Calculated properties

In the lab, Co (P63/mmc) shows an ordered moment of 1.71 μB (powder, for Co). Within LDA, hcp Co is found to have an average DOS within approximately ±0.2 eV of the Fermi level of 0.866 states/eV per atom, an average electron speed at the Fermi level of 3.787 10⁵ m/s, a spin polarization near the Fermi level of -65.42 % and a maximum site-projected spin moment of 1.637 μ_B.

Cr3Si-type Mo₃Pt was studied in HSE06, where its average DOS within approximately ±0.2 eV of the Fermi level equals 0.554 states/eV per atom.

Cu₄NiCd (space group P4/mmm) (at the lattice parameters of Pt₄NiCd) was studied in HSE06, where its average DOS within approximately ±0.2 eV of the Fermi level equals 0.301 states/eV per atom.

Within r²SCAN, TiTaCo (space group Fmmm) is found to have an average DOS within approximately ±0.2 eV of the Fermi level of 1.063 states/eV per atom.

Ti₃Se₄ (space group C2/m) was studied in PBEsol, where its average DOS within approximately ±0.2 eV of the Fermi level equals 0.843 states/eV per atom, its spin polarization near the Fermi level equals 7.81 % and its maximum site-projected spin moment equals 0.139 μ_B.

Within r²SCAN, Ru₂Al₃ (space group I4/mmm) (remark: doubtful: the average over energy may be far from the value at the Fermi level itself, and can even change the other way) is found to have an average DOS within approximately ±0.2 eV of the Fermi level of 0.231 states/eV per atom.

Within PBEsol, PbSiGe2 (space group Pmm2) (-0.75% biaxial strain in the (001) plane) is found to have an average DOS within approximately ±0.2 eV of the Fermi level of 0.130 states/eV per atom, a strain energy of 0.845 meV atom⁻¹ and a mean in-plane normal stress in the tension-positive convention of -0.699 GPa.

TaSiC2 (space group Pmm2) was studied in rev-vdW-DF2, where its average DOS within approximately ±0.2 eV of the Fermi level equals 0.363 states/eV per atom and its average electron speed at the Fermi level equals 3.773 10⁵ m/s.